Simulation summary

With HSE06, we obtain for neutral V_O (next to 3 Si and 1 Zn) in Zn2Si3O8 (space group C2/m) (supercell of 39 atoms) a computed maximum bandgap in the neighbourhood of the Fermi energy of 4.150 eV and a computed HOMO-LUMO gap of 4.150 eV. With PBEsol, we obtain for LaCuO3 (space group Pbcm) a ΔE_f of -2.1 eV/atom. Calculations on Al_Sn in SnAu6Pd (space group P-6m2) (substitution level 1/6) with PET-MAD-S 1.6 (machine-learned potential) yield a substitution energy E_sub of -0.8 eV. With mBEEF, we obtain for LiNbO3-type TaLiO3 a mean atomic volume of 10 Å³ per atom. When TaLiO3 (R3c) is measured, the volume is 10.57 Å³/atom (293 K, diffraction). With HSE06+D3(BJ), we obtain for Mg_Ga (site 1 of 2) in 3R-GaSe (substitution level 1/14) a computed maximum bandgap in the neighbourhood of the Fermi energy of 1.366 eV and a computed HOMO-LUMO gap of 0.000 eV. In experiments on undoped GaSe (R3m), the band gap is 2.0 eV. With SOGGA, we obtain for the (110) facet of Al2GeSe (space group I-42d) (4.1 Å slab) a conduction band minimum below the vacuum level of 3.8 eV. With r²SCAN+rVV10, we obtain for Ir_Co in Al4CuCo2Ru (space group C2/m) (substitution level 1/8) a substitution energy E_sub of -0.9 eV. With PBEsol, we obtain for GaAlSb2O8 (space group P2) a m_e* of 0.25 mₑ. With r²SCAN+D3(BJ)-ATM, we obtain for Hg_In in AlInCu2Te4 (space group I-4) (substitution level 1/5) (remark: doubtful: it includes the strain energy of another functional's geometry) a substitution energy E_sub of 0.8 eV. Calculations on neutral V_Si (site 1 of 7) in ordered Si0.5Ge0.5 (space group P1) (supercell of 28 atoms) with PBEsol (remark: doubtful: a label or description may not fit the structure that was computed) yield a computed HOMO-LUMO gap of 0.000 eV. Calculations on a freestanding sheet of ordered SnS0.5Se1.5 (space group Cm) (1-layer) with GW (G0W0@PBE) yield a computed VBM–CBM gap of 2.1 eV. Calculations on the (100) surface of Ti6O (space group Cmmm) (8.8 Å film) with PBEsol yield a surface energy γ of 2.1 J/m^2. Calculations on the (010) facet of Zn5Pd (space group Cmmm) (17.3 Å slab) with AM05 yield a D(E) averaged from about 0.2 eV below to about 0.2 eV above E_F of 0.279 states/eV per atom. Calculations on HfAuIn (space group P-6m2) with MACE-MPA-0 (machine-learned potential) (remark: without LO-TO splitting) yield a highest phonon wavenumber at q = 0 (without LO–TO splitting) of 183 1/cm. Calculations on Ga_Sn in SnCu2 (space group P4/nmm) (substitution level 1/8) with r²SCAN yield a D(E) averaged from about 0.4 eV below to about 0.4 eV above E_F of 0.306 states/eV per atom. With MS-B86bl, we obtain for HfPd8Al2 (space group Immm) (remark: doubtful: it includes the strain energy of another functional's geometry) a ΔE_f of -0.8 eV/atom. Calculations on MgSrGe (space group Pnma) with PBEsol yield a computed VBM–CBM gap of 0.0 eV. Calculations on Au7Pd5 (space group C2/m) with EAM (force field) yield a minimum optical phonon frequency ω_min at the Γ point (imaginary modes negative) of 40.92 1/cm. With HSE06, we obtain for the (100) surface of Y2Pt2Bi (space group P4/mbm) (7.9 Å film) (remark: doubtful: it includes the strain energy of another functional's geometry) a surface energy γ of 1.2 J/m^2. With vdW-DF-C09, we obtain for hexagonal FeBaO3 (remark: doubtful: it includes the strain energy of another functional's geometry) a ΔE_f of -2.4 eV/atom. With PBEsol, we obtain for the (10-10) surface of MnSe (space group P63mc) (3.6 Å film) (remark: not the ground state; doubtful: the k-mesh, or the interpolation on it, may be too coarse) a magnetic moment per atom of 2.5 μB/atom. With BEEF-vdW, we obtain for the (001) facet of HfB (space group Cmcm) (11.2 Å slab) a D(E) averaged from about 0.2 eV below to about 0.2 eV above E_F of 0.583 states/eV per atom. With HSEsol, we obtain for N_C (site 1 of 2) in GaTa4C3 (space group P6_3/mmc) (N doping level: 5.56%) a D(E) averaged from about 0.4 eV below to about 0.4 eV above E_F of 0.255 states/eV per atom. With PBEsol, we obtain for a neutral Fe vacancy in Na3FeF6 (space group P21/c) (40-atom cell, from the pure elements) an E_form of 8.3 eV.